rev-vdW-DF2 gives Hf2Zr3Se4Te6 (Cm, no. 8) a volume per atom of 28 Å³ per atom.
r2SCAN gives Ti6AlInN2 (P4/mmm, no. 123) (lattice parameters set to Ti6TlInN2 values) a nearest-neighbor distance averaged over all atoms of 2.252 Å and a mean distance between the aluminum site and the 12 closest atoms of 2.901 Å.
HSE06 gives Cs2ScAgH6 (Fm-3m, no. 225) a formation energy from the elements of -0.2 eV/atom.
MACE-MPA-0 (machine-learned potential) gives In3Al2N2Sb3 (R3m, no. 160) a G_Hill of 15.94 GPa, a VRH-averaged elastic modulus E of 43.69 GPa, a single-crystal elastic constant C11 of 72.57 GPa, a single-crystal elastic constant C12 of 42.82 GPa, a single-crystal elastic constant C13 of 45.69 GPa and a single-crystal elastic constant C33 of 100.2 GPa.
TPSS predicts that Mg2PdAl (P63/mmc, no. 194) has a volume per atom of 18 Å³ per atom.
MACE-MPA-0 (machine-learned potential) predicts that V2Nb7 (C2/m, no. 12) (P = 2 GPa) has a G_Hill of 20.99 GPa, a VRH-averaged elastic modulus E of 60.48 GPa, a polycrystalline Poisson's ratio ν (Hill average) of 0.441, a polycrystalline P-wave velocity of 4.945 km s⁻¹, an isotropic aggregate VS of 1.606 km s⁻¹ and a Debye temperature from elastic wave velocities of 211.4 K.
vdW-DF3-opt1 predicts that monteponite (cadmium(II) oxide) ((001) in-plane biaxial strain of +2%, no out-of-plane cell relaxation) has a computed band gap of 0.0 eV. In the lab, unstrained CdO (rocksalt, Fm-3m) shows a band gap of 0.84 eV (300 K, indirect).
LAK gives CrFeH (Pmma, no. 51) ((100) in-plane biaxial strain of +1.5%, no out-of-plane cell relaxation) a computed band gap of 0.0 eV.
OFR2 gives BaIr (R-3m) a formation energy from the elements of -0.3 eV/atom.
HSE06 gives CuAl2PSe2 (I-4m2, no. 119) a computed minimum direct energy gap of 2.096 eV.
SevenNet-l3i5 (machine-learned potential) gives Sc7AlN8 (Imm2, no. 44) (P = 8 GPa) a volume per atom of 12 Å³ per atom.
EAM (force field) gives Ta2Al3 (Cmcm) (at 20 GPa) (remark: doubtful: it relaxed to a cell whose proportions differ from the given one's by over 8%) a volume per atom of 15 Å³ per atom.
MACE-MPA-0 (machine-learned potential) gives Zr2NiBiP (P63/mmc) a lowest zone-center optical phonon frequency (negative if imaginary) of 47.69 cm^-1.
LDA gives Ta3NbW2Ag2 (Pmm2, no. 25) an average DOS within approximately ±0.2 eV of the Fermi level of 0.860 states/eV per atom.
PBEsol predicts that Ti8C2N3 (C2/m, no. 12) (P = 12 GPa) has a volume per atom of 11 Å³ per atom.
HSE06 predicts that kesterite copper zinc silicon sulfide (I-4, no. 82) (lattice parameters set to Cu2ZnGeS4 values) has a computed band gap of 2.8 eV. Experimentally, unstrained Cu2ZnSiS4 (wurtz-stannite, Pmn21) has a band gap of 2.97 eV (300 K, indirect).
HSE06 predicts that Ag3Pd3InSb (Imm2, no. 44) (under biaxial strain of +2.4% in the (010) plane) has an average DOS within approximately ±0.2 eV of the Fermi level of 0.294 states/eV per atom, a total energy per atom referenced to zero strain of 9.290 meV atom⁻¹ and a mean in-plane stress σ∥ (positive = tensile) of 3.355 GPa.
MS-B86bl gives V2GeO6 (C2/m, no. 12) (magnetic ordering: ferromagnetic) (remark: doubtful: it includes the strain energy of another functional's geometry) a formation energy from the elements of -2.0 eV/atom.
r2SCAN predicts that NiCo (Pm-3m, no. 221) has a volume per atom of 11 Å³ per atom.
MACE-MPA-0 (machine-learned potential) gives NdScOS2 (P4/nmm, no. 129) a single-crystal elastic constant C44 of 29.68 GPa, a polycrystalline Poisson's ratio ν (Hill average) of 0.284, a polycrystalline P-wave velocity of 5.447 km s⁻¹, an isotropic aggregate VS of 2.992 km s⁻¹ and a Debye temperature from elastic wave velocities of 366.2 K.
r2SCAN gives Zr3Ir4Ge4 (Immm, no. 71) a formation energy from the elements of -0.8 eV/atom.
r2SCAN50 gives NaCaP (F-43m) an E_onset (α = 10 μm⁻¹) of 5.028 eV, an optical reflectivity at a wavelength of 589 nm of 12.70 %, an optical constant n at 589 nm of 2.108, an extinction coefficient k at 589 nm of 0.000, an optical constant n at 193 nm of 3.103 and an extinction coefficient k at 193 nm of 1.199.
HSE06 predicts that body-centered tetragonal niobium dioxide (I41/a, no. 88) ((001) in-plane biaxial strain of +1%, no out-of-plane cell relaxation) has a nearest-neighbor distance averaged over all atoms of 1.955 Å, a shortest Nb–neighbor distance in the first coordination shell of 1.920 Å and a largest Nb–ligand distance in the first coordination shell of 2.179 Å.
LDA gives Sb2Se5 (C2/m) an average DOS within approximately ±0.2 eV of the Fermi level of 0.070 states/eV per atom.
GLLB-SC predicts that CaPb2Te2Se (Immm, no. 71) has a computed band gap of 2.0 eV.
HSE06 predicts that Sc4PdAg2Ga (R-3m, no. 166) has an average DOS within approximately ±0.2 eV of the Fermi level of 0.593 states/eV per atom.
PBEsol predicts that Cs4CdSc2Cl12 (R-3m) (remark: doubtful) has an electron effective mass of 1.87 m_e.
r2SCAN predicts that magnesium iron hexahydride (Fm-3m, no. 225) has a formation energy from the elements of -0.3 eV/atom. As measured, it has a formation enthalpy of -232 kJ/mol, or -0.267 eV per atom (from the van 't Hoff equation).
PET-MAD-S 1.6 (machine-learned potential) predicts that CsHgTlCl6 (P312) (+3% uniaxial strain along [11-20]) has a total energy per atom referenced to zero strain of 0.937 meV atom⁻¹ and a stress along the uniaxial loading direction (positive for tension) of 0.284 GPa.
SCAN+rVV10 gives GaAsS4 (I-4) a formation energy from the elements of -0.4 eV/atom.
HSEsol predicts that ScPt6Zn (P4/mmm, no. 123) (remark: without LO-TO splitting) has a highest optical phonon frequency at Γ of 265 cm^-1.
PBEsol predicts that LuNi5 (P6/mmm, no. 191) (+3% strain applied along the [0001] axis) has a length of lattice vector a of 4.726 Å, a unit-cell parameter c of 4.013 Å, a density of 10.02 g/cm^3, a nearest-neighbor distance averaged over all atoms of 2.445 Å, a shortest Lu–neighbor distance in the first coordination shell of 2.729 Å and a largest Lu–ligand distance in the first coordination shell of 3.100 Å. Measurements on unstrained LuNi5 (P6/mmm) find a = 4.832 Å.